HSE06 gives the (11-20) surface of CrTi2MoN4 (P3m1) (7.0 Å film) a calculated Eg of 0.00 eV. HSE06 gives Heusler YCu2In (Fm-3m) a calculated Eg of 0.00 eV. PBEsol predicts that the In4NP3 (11-20) surface (#156) (4.0-Å-thick slab) has a calculated lowest direct bandgap of 1.792 eV. PBEsol predicts that the Y4PdCu2Zn (11-20) surface (#166) (7.3-Å-thick slab) has a specific surface energy of 1.22 J/m2. OFR2 predicts that SrCu2AsSb (#129) has a density of electronic states g(E) within roughly 0.2 eV on either side of the Fermi level of 0.385 states/eV per atom. PBEsol+DMFT predicts that Al-site Ti (Ti_{Al}) in FeAl (#221) (1 of 16 replaced) has a largest paramagnetic-state d-shell local moment at long times of 0.642 Bohr magnetons and a maximum equal-time d-shell moment of 1.749 Bohr magnetons. r2SCAN+SOC predicts that the PtZn3 (100) surface (#139) (5.6-Å-thick slab) (remark: doubtful) has a density of electronic states g(E) within roughly 0.2 eV on either side of the Fermi level of 0.316 states/eV per atom. BEEF-vdW gives the Ti5Nb (010) surface (#38) (9.8-Å-thick slab) a calculated Eg of 0.00 eV. r2SCAN gives a neutral Al antisite on the Co site (Al_{Co}) (next to 7 Al and 1 Ti) in TiCo6Al5 (#65) (36-atom cell, μi = μi(pure element)) (remark: doubtful: the cells may be in different spin or electronic states, so their differences needn't come from the stated change) an E_f of 0.75 eV. HSE06 predicts that Bi incorporated on the Ir sublattice in α-lithium iridate (C2/m) (sublattice concentration 1/6) has a calculated widest DOS gap near the Fermi level EF of 1.591 eV and a calculated HOMO-LUMO gap of 1.048 eV. In the lab, undoped Li2IrO3 (C2/m) shows a band gap of 0.34 eV (optical conductivity onset). PBEsol gives SnPSe3 (#7) a calculated widest DOS gap near the Fermi level EF of 1.131 eV and a calculated HOMO-LUMO gap of 1.131 eV. When it is measured, the band gap is 2.0 eV (77 K). BEEF-vdW predicts that the RbReO4 (001) surface (#88) (6.5-Å-thick slab) has a VBM depth below vacuum of 7.78 eV. optB88-vdW predicts that a neutral missing Si atom (Va_{Si}) in VSi2 (#139) (27-atom supercell, V-rich conditions) (remark: doubtful: it includes the strain energy of another functional's geometry) has an E_f of 2.08 eV. HSE06 gives a neutral missing O atom (v_{O}) (site 5 of 8) in ordered Mg0.625Zn0.375O (#6) (32-site supercell) a calculated widest DOS gap near the Fermi level EF of 1.674 eV and a calculated HOMO-LUMO gap of 1.558 eV. PBEsol predicts that the CaZrIr2Al (100) surface (#119) (4.2-Å-thick slab) has a workfunction of 3.47 eV. LDA predicts that a neutral missing In atom (v_{In}) (next to 6 In, 4 Ti and 2 Zr) in ZrTi2In5 (#139) (32-atom cell, μi = μi(pure element)) (remark: doubtful: it includes the strain energy of another functional's geometry) has an E_f of 2.10 eV.